Computed values

r²SCAN predicts that CaPb$_{2}$PdO$_{6}$ (Cmmm) has a formation energy of -1.42 eV per atom. r²SCAN predicts that CsCuHgTe2 (I-4m2) has a formation energy of -0.48 eV per atom. r2SCAN+rVV10 predicts that beta-NaS (P63/mmc) has a formation energy of -1.02 eV per atom. As measured, NaS (P63/mmc) has a formation enthalpy of -398 kJ/mol for Na2S2 (powder, 298.15 K, experimental value quoted from the National Bureau of Standards tables). r2SCAN+D4 gives gamma′-GaSe (R$\bar{3}$m) a formation energy of -0.68 eV per atom. When GaSe (phase not stated) is measured, the formation enthalpy is -161.2 kJ/mol. r2SCAN+D4 gives CuHgAlCl6 (C2) a formation energy of -1.21 eV per atom. r²SCAN predicts that MgNb$_{2}$Si$_{2}$ (P4/mbm) has a formation energy of -0.47 eV per atom. r²SCAN gives CsSbO2 (C2/c) a formation energy of -1.64 eV per atom. r2SCAN+rVV10 predicts that rutile TiO2 (P42/mnm) has a formation energy of -3.37 eV per atom. In experiments on it, the formation enthalpy is -944.6 kJ/mol (rutile, 298 K). r²SCAN gives Na5LaW4O16 (I41/a) (no spin) a formation energy of -2.52 eV per atom. GGA-PBEsol gives YTa$_{2}$H$_{6}$ (I4/mmm) a formation energy of -0.41 eV per atom. r2SCAN+U gives elpasolite-type K$_{2}$LiFeF$_{6}$ (Fm$\bar{3}$m) a formation energy of -3.00 eV per atom. GGA-PBEsol gives Sc$_{2}$Mg (I4/mmm) a formation energy of -0.02 eV per atom. HSE gives GaAlN$_{2}$ (Pmm2) a formation energy of -1.01 eV per atom. r2SCAN+D4 gives BrF3 (P212121) a formation energy of -0.94 eV per atom. r2SCAN+rVV10 predicts that ZrReRuAl (F-43m) has a formation energy of -0.32 eV per atom. r²SCAN gives BaMoCoAs$_{2}$ (I$\bar{4}$m2) a formation energy of -0.60 eV per atom.